Calculated properties

rigid-ion Morse (force field) run on MgGeO3 (C2/m) finished: Hill shear modulus = 66.74 GPa, VRH Young's modulus = 169.7 GPa, Voigt-Reuss-Hill Poisson ratio ν_VRH = 0.272, v_L (polycrystal) = 6.998 km s⁻¹, aggregate shear-wave velocity V_S = 3.919 km s⁻¹, Debye temperature from elastic constants = 582.6 K [expt.: MgGeO3 (ilmenite structure, R-3): longitudinal speed of sound 7.97 km/s (polycrystal), transverse speed of sound 4.21 km/s (polycrystal)]
hybrid DFT (HSE06) run on BAs (P-6m2) finished: theoretical electronic band gap = 0.85 eV [expt.: BAs (cubic (zinc blende), F-43m): band gap 1.82 eV (single crystal, 300 K, UV-visible absorption)]